Computed values

formula & symmetry & theory & V/N [Å³ per atom] & experimental value \\
\hline
Li2MgPd & Fm-3m & DFT-PBE & 15.5 & - \\
KPt2S3 & R-3m & HSEsol & 22.7 & volume = 22.63 Å³/atom (diffraction) \\
Tl5Ag9Te6 & P312 & DFT-PBE & 28.7 & - \\
NbB3 & C2/m & DFT-r2SCAN & 8.7 & - \\
NdHo3S6 & P2_1/m & DFT-r2SCAN & 23.4 & - \\
Hf4Nb2N5 & R-3m & DFT-r2SCAN & 12.2 & - \\
NaLiMnO3 & C2/m & DFT-r2SCAN & 9.3 & - \\
Hf5Si3 & P6_3/mcm & DFT-PBE & 18.6 & - \\
Zn2Hf3Ta2O13 & P-1 & DFT-HSE06 & 14.2 & - \\
CaCu4As2 & R-3m & r2SCAN+rVV10 & 15.6 & - \\
Na3CuF4 & R3m & r2SCAN+rVV10 & 12.4 & - \\
Lu5Y2Ir2S2 & Imm2 & DFT-PBE & 23.0 & - \\